Simulation summary

At the PBE0 level, CsCl-type HoRh shows an a of 3.383 Å. Experiment gives it a = 3.387 Å (CsCl type).
At the r²SCAN level, cubic BAs (geometry from r2SCAN plus rVV10 nonlocal correlation) (remark: of the electrons alone, at long wavelengths) shows a real part of the refractive index of 3.05 and a linear birefringence of 0.000. As measured, it has a refractive index of 3.29 (zincblende, 298 K).
At the r²SCAN+rVV10 level, monoclinic ZrO2 shows a bulk modulus of 170 GPa. As measured, it has a bulk modulus of 210 GPa (ZrO2 type, 7-coordinated).
At the r²SCAN level, La3S4 (I-43d) shows a cohesive energy of 5.84 eV/atom. When it is measured, the cohesive energy is 971.2 kcal/mol.
At the DFT-LDA level, BaCuSF (P4/nmm) shows an a of 3.982 Å and a unit cell dimension c of 8.870 Å. In experiments on it, a = 4.123, c = 9.033 Å.
At the r²SCAN+D4 level, Cr2SiO4 (Fddd) shows an a of 5.676 Å, a cell parameter along the b axis of 9.532 Å and a unit cell dimension c of 11.095 Å. In experiments on it, a = 5.701, b = 9.585, c = 11.165 Å (diffraction, on the paper's own axes).
At the PBE0 level, strontianite (SrCO3) (Pnma) shows a theoretical smallest valence-to-conduction band separation at the same k-point of 7.27 eV.
At the optB88-vdW level, BaSO4 (Pnma) shows an average volume per atom of 14.5 Å3/atom. As measured, BaSO4 (Pnma) has a volume of 14.44 Å³/atom (diffraction).
At the optB88-vdW level, CeVO4 (I41/amd) shows a total magnetic moment per atom of 0.17 μB per atom.
At the RPBE level, inverse spinel Fe3O4 shows an isotropic modulus of rigidity of 50.4 GPa, an isotropic Young's modulus of 137 GPa, a Poisson's ratio (polycrystalline average) of 0.354, an elastic modulus C11 of 212 GPa, an elastic modulus C12 of 128 GPa and an elastic modulus C13 of 128 GPa. Experiment gives Fe3O4 (Fd-3m) a shear modulus of 60.3 GPa (magnetite, inverse spinel, single crystal, VRH average from single-crystal constants, GHz ultrasonic interferometry), a Young's modulus of 230 GPa (cubic, polycrystal, 293 K), a Poisson's ratio of 0.26 (magnetite, isotropic polycrystalline average), a C11 of 273 GPa (magnetite, single crystal, 298 K) and a C12 of 108 GPa (magnetite, spinel, single crystal, 298 K).
At the B3LYP level, rock-salt PbSe shows an isotropic modulus of rigidity of 27.5 GPa, an isotropic Young's modulus of 68.6 GPa, a Poisson's ratio (polycrystalline average) of 0.246, an elastic modulus C11 of 105 GPa, an elastic modulus C12 of 14.7 GPa and an elastic modulus C13 of 14.7 GPa. In experiments on it, the shear modulus is 25.9 GPa (clausthalite), the Young's modulus is 66.9 GPa (clausthalite), the Poisson's ratio is 0.29 (300 K, ultrasonic pulse-echo), the C11 is 123.7 GPa (rock salt, 298 K) and the C12 is 19.8 GPa (rock salt, 195.8 K).
According to PBE0, RbTbSe2 (R-3m) (on the r2SCAN+rVV10 structure) (remark: 4f levels left out) has a theoretical smallest valence-to-conduction band separation at the same k-point of 4.19 eV.
According to rVV10, Heusler Co2MnSi (Fm-3m) has an average volume per atom of 11.3 Å3/atom. Experimentally, it has a volume of 11.09 Å³/atom (diffraction).
At the r²SCANh level, Heusler Ru2MnGa shows an a of 5.962 Å. In experiments on it, a = 5.992 Å (L21, 298 K).
At the r²SCAN+D4 level, corundum-type Mg4Ta2O9 shows an average volume per atom of 10.7 Å3/atom. In the lab, Mg4Ta2O9 (P-3c1) shows a volume of 10.82 Å³/atom (diffraction).
According to AM05, lacunar spinel AlV4S8 (F-43m) has a theoretical E_gap of 0.00 eV.
At the r²SCAN level, Bi2Mo2O9 (P21/c) shows an electronic contribution to the dielectric constant of 4.95.
At the HSE level, DyCuGe (P63mc) shows an a of 4.254 Å and a unit cell dimension c of 7.233 Å. As measured, DyCuGe (P63mc) has a = 4.231, c = 7.179 Å (polycrystal, 300 K, powder XRD).
At the optB86b-vdW level, cubic HgF2 shows an a of 5.582 Å. As measured, it has a = 5.54 Å (fluorite type).
According to MS2, B3 MgS has an average volume per atom of 22.5 Å3/atom. Experimentally, MgS (Fm-3m) has a volume of 17.61 Å³/atom (diffraction).
According to RPBE, hexagonal Pd2Si has a longitudinal wave velocity v_l of 4.99 km/s, a transverse sound velocity of 2.25 km/s and a Debye temperature θ_D of 299 K. As measured, it has a Debye temperature of 337 K (calorimetric, low-temperature specific heat).
According to HSE, Ba2ZnSi2O7 (C2/c) has a theoretical smallest valence-to-conduction band separation at the same k-point of 6.05 eV.
According to optB88-vdW, CsGdHgSe3 (Cmcm) has a theoretical smallest valence-to-conduction band separation at the same k-point of 1.21 eV. Experimentally, CsGdHgSe3 (Cmcm) has a band gap of 2.54 eV (orthorhombic, single crystal, (010) face).
At the AM05 level, Cs3Sb2Br9 (P-3m1) shows an average volume per atom of 39.8 Å3/atom. Experimentally, it has a volume of 37.80 Å³/atom (diffraction).